Calculated properties

Experimentally, Ga4SnS7 (Pc) has a band gap of 3.1 eV (monoclinic). According to G0W0 from r²SCAN, Ga4SnS7 (Pc) (on the r2SCAN structure) has a computed smallest valence-to-conduction band separation at the same k-point of 3.96 eV.

Experimentally, Ta4AlC3 (P63/mmc) has a highest zone-centre phonon of 685 cm⁻¹ (α, highest Raman-active mode, E1g, Raman spectroscopy). According to r²SCAN, harmonic, Ta4AlC3 (P63/mmc, no. 194) (remark: without LO-TO splitting) has a highest Γ-point phonon frequency of 714 cm-1.

At the DFT (PBEsol) level, Ag2Nb(S2)(P2S6) (Pnma, no. 62) shows a formation enthalpy of -0.41 eV per atom.

Measurements on YH2 (Fm-3m) find a formation enthalpy of -225 kJ/mol. According to PBE+D3, delta-yttrium(II) hydride has a formation enthalpy of -0.78 eV per atom.

Experiment gives CdGeAs2 (I-42d) a shear modulus of 29.5 GPa, a Young's modulus of 76.2 GPa, a Poisson's ratio of 0.32, a C11 of 98 GPa (single crystal), a C12 of 59.6 GPa (tetragonal, single crystal, 298 K) and a C13 of 59.6 GPa (single crystal). At the r²SCAN0 level, chalcopyrite cadmium germanium diarsenide shows a polycrystalline shear modulus G of 35.1 GPa, an E (polycrystalline average) of 89.9 GPa, an aggregate Poisson's ratio of 0.279, a c11 of 103 GPa, a c12 of 50.2 GPa and a c13 of 53.3 GPa.

At the BEEF-vdW level, calcite-type FeBO3 (R-3c) shows a computed smallest valence-to-conduction band separation at the same k-point of 0.98 eV.

At the B3LYP level, Pb3Bi(PO4)3 (Cc) shows a formation enthalpy of -2.04 eV per atom.

When GeO2 (P3121) is measured, a = 4.987, c = 5.652 Å (alpha-quartz type, 300 K, diffraction). According to BLYP, α-quartz GeO2 (P3121) has an a-axis length of 5.173 angstrom and a lattice parameter c of 5.822 angstrom.

As measured, DyVO4 (I41/amd) has a = 7.09, c = 6.27 Å (ZrSiO4 type). At the rev-vdW-DF2 level, zircon dysprosium orthovanadate shows an a-axis length of 7.142 angstrom and a lattice parameter c of 6.285 angstrom.

As measured, CrPt3 (Pm-3m) has a saturation moment per atom of 0.545 μB (Cu3Au type, 0 K, ordered state). According to DFT (r2SCAN), L12 CrPt3 (Pm-3m, no. 221) (remark: in its own antiferromagnetic order) has a net spin moment of 0.00 μ_B/atom.

In the lab, AgAlTe2 (I-42d) shows a = 6.309, c = 11.85 Å (chalcopyrite, 298 K). At the rVV10 level, chalcopyrite silver aluminum ditelluride shows an a-axis length of 6.445 angstrom and a lattice parameter c of 12.248 angstrom.

Experiment gives BaHo2ZnO5 (Pnma) a volume of 13.87 Å³/atom (diffraction). According to revPBE+D3, BaHo2ZnO5 (Pnma) has a volume per atom of 13.7 Å³ per atom.

According to BEEF-vdW, La10OSe14 (I41/acd, no. 142) has a formation enthalpy of -2.17 eV per atom.

At the vdW-DF3-opt2 level, Hf3Si2 (P4/mbm) shows a volume per atom of 17.8 Å³ per atom.

Experimentally, Na5Al3F14 (P4/mnc) has a = 7.014, c = 10.402 Å (chiolite, single crystal, 298 K, X-ray diffraction). At the DFT (r2SCAN) level, chiolite Na5Al3F14 shows an a-axis length of 6.943 angstrom and a lattice parameter c of 10.351 angstrom.

At the DFT (PBE) level, MgTa2O6 (magnesium ditantalate) (P42/mnm, no. 136) shows an optical dielectric constant of 5.08.